Simulation summary

When AuKCl2 (R-3m) is calculated with r2SCAN+rVV10, the atomic volume is 26 Å3/atom.
When NaCs2GeSb2 (Ibam) is calculated with r2SCAN+rVV10, the atomic volume is 37 Å3/atom.
We ran r2SCAN+rVV10 on C15H15N5O4 (P-1) and found that its atomic volume is 9 Å3/atom.
When FeMnTlS3 (P-1) is calculated with r2SCAN, the atomic volume is 23 Å3/atom.
When ZrSc2Tl2Se6 (C2/m) is calculated with r2SCAN+rVV10, the atomic volume is 27 Å3/atom.
When Zn4MgSc (F-43m) is calculated with r2SCAN, the atomic volume is 16 Å3/atom.
When LiC5H3O4N2·H2O (P1) is calculated with r2SCAN+rVV10, the atomic volume is 9 Å3/atom. As measured, it has a volume of 9.52 Å³/atom (110 K, diffraction).
When GaPd4Ca2Ge3 (P-4m2) is calculated with r2SCAN, the atomic volume is 19 Å3/atom.
When NbGaMnO6 (P42nm) is calculated with r2SCAN+U, the atomic volume is 10 Å3/atom.
We ran r2SCAN+rVV10 on Ra2PCl (R-3m) and found that its atomic volume is 38 Å3/atom.
We ran r2SCAN on Np3PaK4O12 (C2/m) and found that its atomic volume is 16 Å3/atom.
When NH4Te2 (I-42m) is calculated with r2SCAN+rVV10, the atomic volume is 17 Å3/atom.
When YbLaS3 (Pnma) is calculated with r2SCAN, the atomic volume is 25 Å3/atom. In experiments on YbLaS3 (Cmcm), the volume is 23.58 Å³/atom (diffraction).
We ran r2SCAN+U on PuBaCsCl6 (P-31c) and found that its atomic volume is 41 Å3/atom.
When Pr4N2Se3 (C2/c) is calculated with r2SCAN, the atomic volume is 25 Å3/atom. As measured, Pr4N2Se3 (C2/c) has a volume of 24.10 Å³/atom (diffraction).
We ran r2SCAN on Y3S4 (C2/m) and found that its atomic volume is 24 Å3/atom.